Q: What does TM give for a neutral Cs-on-K antisite defect (CsK) in ordered Cs₀.₇₅K₀.₂₅Cl [Cmmm] (32-atom cell, from the pure elements) (remark: doubtful: it includes the strain energy of another functional's geometry)?
A: The formation energy E_f is -0.19 eV.

Task: estimate the r2SCAN result for a neutral vacancy on the vanadium sublattice (v_V) in NiVSrAs₂ [I-4m2] (25-atom cell).
Answer: mean outward relaxation of the nearest neighbours around the defect -0.157 Å and max. displacement of host atoms 0.187 Å

Q: What does r2SCAN give for a substitutional Nb impurity at the Co site (NbCo) in B2 CoSi (1 in 16) (remark: doubtful)?
A: The energy of substitution is 1.21 eV.

Q: What does r2SCAN give for ScAg3Zn2 [P63/mmc]?
A: The DOS within ~0.4 eV of EF is 0.482 states/eV per atom.

Task: estimate the LDA result for the (10-10) surface of La6In2Al [P-62m] (7.3 Å film).
Answer: DOS within ~0.2 eV of EF 1.600 states/eV per atom

Task: estimate the r2SCAN result for a Rb dopant on a K site in K2ZnO2 [Ibam] (1 out of 12).
Answer: computed largest spacing between adjacent energy levels near the Fermi level 2.663 eV and computed HOMO-LUMO gap 2.663 eV

Q: What does r2SCAN give for a neutral In self-interstitial (Inᵢ) in InZnZr₂ [P4/mmm] (32-atom cell) (remark: doubtful: a label or description may not fit the structure that was computed)?
A: The DOS within ~0.4 eV of EF is 0.706 states/eV per atom.

Task: estimate the r2SCAN result for a substitutional I impurity at the Se site (ISe) in SnAg₂BaS₂Se₂ [C2] (1 in 8).
Answer: unit-cell edge length a 10.80 Å, unit cell dimension b 7.447 Å, c-axis length 7.052 Å, average distance from the impurity site to the 2 nearest atoms 2.975 Å and relative change in mean atomic volume 1.402 %

Q: What does r2SCAN give for a neutral vacancy on the P sublattice (VP) (site 3 of 3) in Tc₂P₃ [C2/m] (30-atom cell, P-rich)?
A: The formation energy E_f is 2.00 eV.

Task: estimate the HSE06 result for a neutral In vacancy (site 3 of 3) in In5S7 [C2/m] (36-atom cell, S-rich) (remark: doubtful: it includes the strain energy of another functional's geometry).
Answer: formation energy E_f -1.29 eV

Task: estimate the HSE06 result for a substitutional Nb impurity at the Cu site (NbCu) in β-CuCNS [R3m] (1 in 8).
Answer: computed largest spacing between adjacent energy levels near the Fermi level 1.488 eV and computed HOMO-LUMO gap 1.313 eV
In the lab, undoped CuCNS (beta, hexagonal (rhombohedral), R3m) shows a band gap of 3.6 eV (powder, UV-visible absorption).

Task: estimate the r2SCAN result for a film, in (0001) orientation, of Zn₆CuZr₂ (about 11 Å thick (on the ordered crystal's own axes), with Mg for the outermost Zn).
Answer: DOS within ~0.2 eV of EF 0.824 states/eV per atom

Task: estimate the LDA result for ordered Mg₀.₅Hg₀.₅O [R-3m].
Answer: average volume per atom 13.0 Å^3/atom

Task: estimate the LDA result for a neutral vacancy on the Na sublattice (VNa) in Pd₃Na₂O₄ [Immm] (36-atom cell) (remark: doubtful).
Answer: total magnetic moment per cell 0.002 μB and largest atomic spin magnetic moment 0.000 μB

Task: estimate the r2SCAN+SOC result for the (100) surface plane of ScSrAs [I4/mmm] (4.4 Å film).
Answer: DOS within ~0.2 eV of EF 1.741 states/eV per atom

Q: What does r2SCAN give for the (11-20) surface plane of AlAgCo₂ [P-6m2] (4.0 Å film)?
A: The surface energy is 1.59 J m⁻².

Task: estimate the HSE06 result for WBa₂O₅ [Pnma] (remark: doubtful: it includes the strain energy of another functional's geometry).
Answer: heat of formation -2.73 eV atom⁻¹

Q: What does HSE06 give for ordered Zn₀.₅Cd₂.₅BeS₂Te₂ [Cm]?
A: The crystal density is 5.087 g/cc, the avg. NN distance rNN is 2.387 Å, the unit-cell edge length a is 14.47 Å, the unit cell dimension b is 8.406 Å, the c-axis length is 8.359 Å and the β (conventional cell) is 124.4 deg.

Q: What does MS1 give for a substitutional Se impurity at the B site (SeB) (site 3 of 3) in hP12-WB₂ (1 in 32)?
A: The DOS within ~0.4 eV of EF is 0.265 states/eV per atom.

Q: What does r2SCAN give for a neutral Si-on-Pt antisite defect (SiPt) in Ni₃PtZr₂Si₄ [P-4m2] (40-atom cell)?
A: The DOS within ~0.4 eV of EF is 0.387 states/eV per atom.

Q: What does HSE06 give for a neutral Fe-on-Pt antisite defect (FePt) in PtRhFe₄ [F-43m] (24-atom cell, from the pure elements) (remark: doubtful: it includes the strain energy of another functional's geometry)?
A: The formation energy E_f is 0.56 eV.

Task: estimate the OFR2 result for a substitutional Si impurity at the As site (SiAs) (next to 1 Ga and 3 In) in Ga₂In₂BAs₅ [R3m] (20% Si).
Answer: DOS within ~0.4 eV of EF 0.162 states/eV per atom

Task: estimate the r2SCAN result for a substitutional Sn impurity at the Ga site (SnGa) in ordered CuGa₀.₅Al₀.₅O₂ [P-3m1] (1 in 4).
Answer: computed largest spacing between adjacent energy levels near the Fermi level 0.978 eV and computed HOMO-LUMO gap 0.000 eV
In the lab, undoped CuGa0.5Al0.5O2 (alloy, R-3m) shows a band gap of 2.84 eV (optical absorption).

Q: What does r2SCAN give for a neutral vacancy on the Ta sublattice (VTa) (site 2 of 3) in Mo₃Ta₃C₄ [P4mm] (40-atom cell)?
A: The mean outward relaxation of the nearest neighbours around the defect is -0.021 Å and the max. displacement of host atoms is 0.190 Å.